L12 TiPd3, +3% strain along the [111] axis, no transverse cell relaxation
functional: CHGNet 0.3.0 (machine-learned potential)
energy relative to the unstrained cell: 7.311 meV/atom
uniaxial stress, positive in tension: 4.996 GPa

Ba2LaNbO6 (No. 12), +1% [100] uniaxial strain
functional: HSE
lowest optical phonon at the zone centre (negative if imaginary): 42.29 cm⁻¹

La4InAgS8 (No. 216)
functional: r²SCAN
density: 4.265 g/cm³
mean distance to the nearest neighbour: 2.661 Å
lattice constant a: 11.72 Å
mean distance from La to its 4 nearest neighbours: 2.861 Å
mean distance from In to its 4 nearest neighbours: 2.528 Å

Tl2CdZnF6 (No. 225), keeping the Cs2CdZnF6 lattice
functional: HSE
mean distance to the nearest neighbour: 2.307 Å
mean distance from the Tl site to its 12 nearest neighbours: 3.089 Å

Y3GaAlSb5 (No. 160)
functional: MS0
electron effective mass: 0.05 electron masses

CaClI (C2/m), at 2 GPa
functional: HSE06+D3
volume: 31.8 Å³ per atom

Li2CaI4 (No. 12)
functional: r²SCAN
computed smallest direct gap: 4.484 eV

Si2TeS3 (No. 8)
functional: rVV10
highest zone-centre vibration of the computed cell: 551.0 cm⁻¹

α-quartz GeO2 (P3121), -1.5% biaxial strain in the (0001) plane
functional: SG4
remark: without LO-TO splitting
highest zone-center phonon: 905 cm⁻¹
measured: unstrained GeO2 (P3121): highest zone-centre phonon 960 cm⁻¹ (Raman)

Al3NPAs (No. 44)
functional: GGA-PBEsol
shear modulus (Hill average): 50.00 GPa
Young's modulus (Hill average): 128.9 GPa
Poisson's ratio (Hill average): 0.289
Vickers hardness (empirical estimate): 7.550 GPa
longitudinal speed of sound in a polycrystal: 7.186 km/s

MgZn2S2Se (No. 44)
functional: PET-OMat-S (machine-learned potential)
bulk modulus: 59 GPa

RbLi2SbBr6 (No. 148), (0001) biaxial strain, ε = -1.6%
functional: GGA-PBEsol
energy relative to the unstrained cell: 1.863 meV/atom
mean in-plane stress, positive in tension: -0.577 GPa